{"formula": "indium monoarsenide(110)", "xc": "DFT (r2SCAN)", "E_vac − E_VBM [eV]": 5.09, "experimental value": "ionisation energy 5.42 eV ((110) face)"}
{"formula": "orthorhombic lanthanum vanadium trioxide", "sg": "Pnma", "xc": "DFT (r2SCAN)", "ρ_calc [g/cm³]": 6.56, "energy above the lowest-energy combination of other phases [meV per atom]": -53, "E_coh [eV atom⁻¹]": 6.71}
{"formula": "triclinic Zn₁₆TiGe₈Si₇N₃₂", "sg": "P1", "xc": "r2SCANh", "atomic volume [Å^3/atom]": 10.8}
{"formula": "triclinic Ba₄ZrN₄", "sg": "P1̄", "xc": "hybrid DFT (HSE06)", "calculated smallest valence-to-conduction band separation at the same k-point [eV]": 1.81, "calculated Eg^SOC [eV]": 1.81, "ρ_calc [g/cm³]": 5.72, "energy above the lowest-energy combination of other phases [meV per atom]": 41}
{"formula": "rhombohedral Li₂CuZn₂(0001)", "sg": "R3̄m", "xc": "DFT (r2SCAN)", "specific surface energy [J/m^2]": 0.66}
{"formula": "tetragonal platinum manganese(101)", "sg": "P4/mmm", "xc": "DFT (r2SCAN)", "work function Φ [eV]": 4.92}
{"formula": "tetragonal Ge₅Te₄Se(001)", "sg": "I4/mmm", "xc": "r2SCAN+rVV10", "remark": "perhaps lowered by a distortion", "specific surface energy [J/m^2]": 0.35}
{"formula": "orthorhombic potassium metatitanate", "sg": "Cmcm", "case": "gap: HSE06, wavelength: 589, thickness: 500", "xc": "r2SCAN with independent particles and HSE06's gap, at long wavelengths", "zero-frequency IPA refractive index n(0)": 1.78, "zero-frequency birefringence at the independent-particle level": 0.067}